Computed values

rVV10 gives Pb2GeI6 in R-3m a volume of 41 Å³ per atom.
optB88-vdW predicts that CuAlS2 in R3m has a volume of 19 Å³ per atom. Measurements on CuAlS2 (I-42d) find a volume of 18.57 Å³/atom (diffraction).
SevenNet-0+D3(BJ) (machine-learned potential) gives Ag2InAsTe4 in I-4 a volume of 32 Å³ per atom.
r2SCAN gives CdSc2HfO6 in P-6m2 a volume of 13 Å³ per atom.
rVV10 predicts that C6H14AgN4O12 in P-1 (biaxially strained by +1% in the (001) plane) has a volume of 9 Å³ per atom.
r2SCAN+rVV10 gives HfTaSeTe3 in Pm a volume of 28 Å³ per atom.
PBEsol predicts that BaAl2ZrO6 in P2_1/c (biaxially strained by +1.2% in the (001) plane) has a volume of 14 Å³ per atom.
rev-vdW-DF2 predicts that BeCu2GeS4 in I-4 (-1.5% biaxial strain in the (001) plane) has a volume of 17 Å³ per atom.